crystal	space group	system	functional	result	experiment
open-framework Si (Si24)	-	-0.8% uniaxial strain parallel to [001]	r2SCANh	computed direct band gap 1.204 eV	unstrained Si (Cmcm): smallest direct gap = 1.39 eV (powder, optical absorption edge)
Ba3MgTa2O9	P-3m1	-	HLE17	computed direct band gap 3.789 eV	-
F6 Hf1 In1 Na1	P312	+3% (10-10) biaxial strain, out-of-plane dimension fixed	BLYP	conduction-band effective mass 0.77 m_0	-
Pt4 Sc5 Sn1	P4/mmm	-	MACE-MPA-0 (machine-learned potential)	volume per atom 19 Å³/atom	-